Sb2Se2Te (Cm, #8) by vdW-DF3-opt1 → mean atomic volume 28.3 Å³/atom; vs measured: Sb2Se2Te (R3m): volume 28.79 Å³/atom (diffraction)
ordered In1.5Ga0.5NAs (Cmm2, #35) by rev-vdW-DF2 → mean atomic volume 20.8 Å³/atom